Simulation summary

According to GW (G₀W₀@PBE), LiTaO3 (Pm-3m) has a computed minimum direct band gap of 4.380 eV. When LiTaO3 (R3c) is measured, the smallest direct gap is 4.9 eV (298 K).

At the revPBE+D3 level, orthorhombic silicon dioxide (Ima2) (+1% biaxial strain in the (001) plane) (remark: doubtful: it relaxed to a cell whose proportions differ from the given one's by over 8%) shows a computed minimum direct band gap of 6.472 eV. In the lab, unstrained SiO2 (P42/mnm) shows an optical gap of 8.75 eV (single crystal, 290 K, optical absorption threshold).